{"compound": "Zr₂VAuN", "space_group": "#123", "method": "MACE-MPA-0 (machine-learned potential)", "C44 [GPa]": 64.08, "ν_VRH": 0.307, "polycrystalline P-wave velocity [km s⁻¹]": 4.939, "polycrystalline transverse sound velocity [km s⁻¹]": 2.605, "θ_D^el [K]": 345.3}
{"compound": "InAlS2", "space_group": "I4/mcm", "method": "PET-OMAD-S (machine-learned potential)", "C44 [GPa]": 22.69, "ν_VRH": 0.216, "polycrystalline P-wave velocity [km s⁻¹]": 4.266, "polycrystalline transverse sound velocity [km s⁻¹]": 2.569, "θ_D^el [K]": 301.5}
{"compound": "B₆P₂AsSb₃", "space_group": "#156", "method": "PET-OMat-S (machine-learned potential)", "C44 [GPa]": 84.55, "ν_VRH": 0.173, "Vickers hardness (empirical model) [GPa]": 14.76, "polycrystalline P-wave velocity [km s⁻¹]": 6.972, "polycrystalline transverse sound velocity [km s⁻¹]": 4.385, "θ_D^el [K]": 577.2}
{"compound": "Sn₂Ge₂STe₃", "space_group": "#160", "method": "PET-OMat-S (machine-learned potential)", "C44 [GPa]": 20.09, "ν_VRH": 0.270, "polycrystalline P-wave velocity [km s⁻¹]": 2.986, "polycrystalline transverse sound velocity [km s⁻¹]": 1.675, "θ_D^el [K]": 180.8}
{"compound": "Ga₂S₂Te", "space_group": "#109", "method": "PET-OMAD-S (machine-learned potential)", "C44 [GPa]": 22.20, "ν_VRH": 0.212, "polycrystalline P-wave velocity [km s⁻¹]": 3.533, "polycrystalline transverse sound velocity [km s⁻¹]": 2.136, "θ_D^el [K]": 240.1}
{"compound": "NaGeSb", "space_group": "#160", "method": "PET-OMat-S (machine-learned potential)", "C44 [GPa]": 10.17, "ν_VRH": 0.257, "polycrystalline P-wave velocity [km s⁻¹]": 3.372, "polycrystalline transverse sound velocity [km s⁻¹]": 1.928, "θ_D^el [K]": 208.7}
{"compound": "B₃Al₂P₂Sb₃", "space_group": "#160", "method": "PET-MAD-S 1.6 (machine-learned potential)", "C44 [GPa]": 51.66, "ν_VRH": 0.226, "Vickers hardness (empirical model) [GPa]": 9.257, "polycrystalline P-wave velocity [km s⁻¹]": 6.220, "polycrystalline transverse sound velocity [km s⁻¹]": 3.702, "θ_D^el [K]": 456.7}
{"compound": "ScInS₂", "space_group": "#160", "method": "PBEsol", "C44 [GPa]": 23.72, "ν_VRH": 0.264, "polycrystalline P-wave velocity [km s⁻¹]": 4.630, "polycrystalline transverse sound velocity [km s⁻¹]": 2.622, "θ_D^el [K]": 312.0}
{"compound": "Sr₃PCl₃", "space_group": "#221", "method": "BEEF-vdW", "C44 [GPa]": 16.40, "ν_VRH": 0.226, "polycrystalline P-wave velocity [km s⁻¹]": 4.586, "polycrystalline transverse sound velocity [km s⁻¹]": 2.729, "θ_D^el [K]": 282.7}
{"compound": "ordered AlAs₀.₂₅Sb₀.₇₅", "space_group": "#156", "method": "PET-OMat-S (machine-learned potential)", "C44 [GPa]": 24.83, "ν_VRH": 0.261, "Vickers hardness (empirical model) [GPa]": 4.416, "polycrystalline P-wave velocity [km s⁻¹]": 4.757, "polycrystalline transverse sound velocity [km s⁻¹]": 2.707, "θ_D^el [K]": 293.2}
{"compound": "Pt₂Al", "space_group": "#225", "method": "r2SCAN", "C44 [GPa]": 49.34, "ν_VRH": 0.357, "polycrystalline P-wave velocity [km s⁻¹]": 4.335, "polycrystalline transverse sound velocity [km s⁻¹]": 2.045, "θ_D^el [K]": 271.5}
{"compound": "Ti₃Cu₂Zn", "space_group": "#123", "method": "PET-OMat-S (machine-learned potential)", "C44 [GPa]": 71.58, "ν_VRH": 0.339, "polycrystalline P-wave velocity [km s⁻¹]": 5.257, "polycrystalline transverse sound velocity [km s⁻¹]": 2.597, "θ_D^el [K]": 352.6}
{"compound": "Y₆Mg₂AlIn₃", "space_group": "#107", "method": "PET-MAD-S 1.6 (machine-learned potential)", "C44 [GPa]": 45.71, "ν_VRH": 0.300, "polycrystalline P-wave velocity [km s⁻¹]": 4.145, "polycrystalline transverse sound velocity [km s⁻¹]": 2.215, "θ_D^el [K]": 247.5}
{"compound": "AgCu₅", "space_group": "#123", "method": "PET-OMAD-S (machine-learned potential)", "C44 [GPa]": 77.83, "ν_VRH": 0.348, "polycrystalline P-wave velocity [km s⁻¹]": 4.671, "polycrystalline transverse sound velocity [km s⁻¹]": 2.253, "θ_D^el [K]": 326.9}
{"compound": "LuRuIn₅", "space_group": "#123", "method": "PET-MAD-S 1.6 (machine-learned potential)", "C44 [GPa]": 43.30, "ν_VRH": 0.290, "polycrystalline P-wave velocity [km s⁻¹]": 3.752, "polycrystalline transverse sound velocity [km s⁻¹]": 2.039, "θ_D^el [K]": 240.7}
{"compound": "NbWIr₆", "space_group": "#187", "method": "PET-OMat-S (machine-learned potential)", "C44 [GPa]": 153.8, "ν_VRH": 0.256, "polycrystalline P-wave velocity [km s⁻¹]": 5.289, "polycrystalline transverse sound velocity [km s⁻¹]": 3.030, "θ_D^el [K]": 407.0}
{"compound": "LiNbO3-type MgTiO₃", "space_group": "#161", "method": "rigid-ion Morse (force field)", "C44 [GPa]": 97.96, "ν_VRH": 0.274, "polycrystalline P-wave velocity [km s⁻¹]": 9.266, "polycrystalline transverse sound velocity [km s⁻¹]": 5.170, "θ_D^el [K]": 788.1, "measured": "MgTiO3 (R-3): Debye temperature 687 K (from elastic constants, from the density and sound velocities measured by Liebermann); MgTiO3 (ilmenite structure, R-3): longitudinal speed of sound 8.38 km/s (polycrystal), transverse speed of sound 4.49 km/s (polycrystal)"}
{"compound": "Ti₆CO₂", "space_group": "#162", "method": "MACE-MPA-0 (machine-learned potential)", "C44 [GPa]": 86.99, "ν_VRH": 0.314, "polycrystalline P-wave velocity [km s⁻¹]": 8.100, "polycrystalline transverse sound velocity [km s⁻¹]": 4.216, "θ_D^el [K]": 607.6}
{"compound": "SrZrTeO₆", "space_group": "#149", "method": "MACE-MPA-0 (machine-learned potential)", "C44 [GPa]": 32.84, "ν_VRH": 0.293, "polycrystalline P-wave velocity [km s⁻¹]": 5.360, "polycrystalline transverse sound velocity [km s⁻¹]": 2.898, "θ_D^el [K]": 385.6}
{"compound": "W₃VC₂Si₂", "space_group": "#156", "method": "PET-OMat-S (machine-learned potential)", "C44 [GPa]": 151.6, "ν_VRH": 0.300, "polycrystalline P-wave velocity [km s⁻¹]": 5.726, "polycrystalline transverse sound velocity [km s⁻¹]": 3.058, "θ_D^el [K]": 437.4}
{"compound": "CaMg₂As₂O₈", "space_group": "#147", "method": "MACE-MPA-0 (machine-learned potential)", "C44 [GPa]": 19.50, "ν_VRH": 0.337, "polycrystalline P-wave velocity [km s⁻¹]": 5.848, "polycrystalline transverse sound velocity [km s⁻¹]": 2.897, "θ_D^el [K]": 390.3}
{"compound": "Ba₂SrCaSb₂", "space_group": "#115", "method": "HISS", "C44 [GPa]": 7.49, "ν_VRH": 0.300, "polycrystalline P-wave velocity [km s⁻¹]": 3.117, "polycrystalline transverse sound velocity [km s⁻¹]": 1.666, "θ_D^el [K]": 163.2}
{"compound": "LaTiGaGe₂", "space_group": "#119", "method": "PBEsol", "C44 [GPa]": 32.02, "Drude plasma energy ħω_p averaged over directions [eV]": 2.027, "Drude plasma frequency for light polarized in the basal plane [eV]": 2.068, "ħω_p,c [eV]": 1.943, "orientation-averaged ρλ product [10⁻¹⁶ Ω m²]": 31.30, "ρλ perpendicular to the c-axis [10⁻¹⁶ Ω m²]": 30.51}
{"compound": "Cd2Ge", "space_group": "Fm-3m", "method": "HSE06", "C44 [GPa]": 19.48, "ν_VRH": 0.348, "polycrystalline P-wave velocity [km s⁻¹]": 3.281, "polycrystalline transverse sound velocity [km s⁻¹]": 1.583, "θ_D^el [K]": 184.8}
{"compound": "Ga5P4Sb", "space_group": "I-4m2", "method": "MACE-MPA-0 (machine-learned potential)", "C44 [GPa]": 49.37, "ν_VRH": 0.278, "Vickers hardness (empirical model) [GPa]": 5.687, "polycrystalline P-wave velocity [km s⁻¹]": 5.275, "polycrystalline transverse sound velocity [km s⁻¹]": 2.927, "θ_D^el [K]": 344.1}
{"compound": "In₂GaSb₃", "space_group": "#156", "method": "PET-OMat-S (machine-learned potential)", "C44 [GPa]": 16.49, "ν_VRH": 0.286, "Vickers hardness (empirical model) [GPa]": 2.836, "polycrystalline P-wave velocity [km s⁻¹]": 3.422, "polycrystalline transverse sound velocity [km s⁻¹]": 1.875, "θ_D^el [K]": 191.3}
{"compound": "La₂GaTe", "space_group": "#123", "method": "HSE06", "C44 [GPa]": 17.22}
{"compound": "MgPtPdSn", "space_group": "#216", "method": "HSE06", "C44 [GPa]": 69.58, "ν_VRH": 0.366}
{"compound": "SrPt₂Ga₃", "space_group": "#191", "method": "SevenNet-l3i5 (machine-learned potential)", "C44 [GPa]": 18.35, "ν_VRH": 0.399, "polycrystalline P-wave velocity [km s⁻¹]": 3.405, "polycrystalline transverse sound velocity [km s⁻¹]": 1.398, "θ_D^el [K]": 174.4}
{"compound": "TiCd₂", "space_group": "#191", "method": "MACE-MPA-0 (machine-learned potential)", "C44 [GPa]": 27.51, "ν_VRH": 0.297, "polycrystalline P-wave velocity [km s⁻¹]": 4.063, "polycrystalline transverse sound velocity [km s⁻¹]": 2.184, "θ_D^el [K]": 269.4}
{"compound": "CaLaZn₃In", "space_group": "#156", "method": "MACE-MPA-0 (machine-learned potential)", "C44 [GPa]": 27.52, "ν_VRH": 0.228, "polycrystalline P-wave velocity [km s⁻¹]": 3.758, "polycrystalline transverse sound velocity [km s⁻¹]": 2.232, "θ_D^el [K]": 255.8}
{"compound": "HfZn₃", "space_group": "#221", "method": "PBEsol", "C44 [GPa]": 81.25, "ν_VRH": 0.313, "polycrystalline P-wave velocity [km s⁻¹]": 4.253, "polycrystalline transverse sound velocity [km s⁻¹]": 2.219, "θ_D^el [K]": 295.2}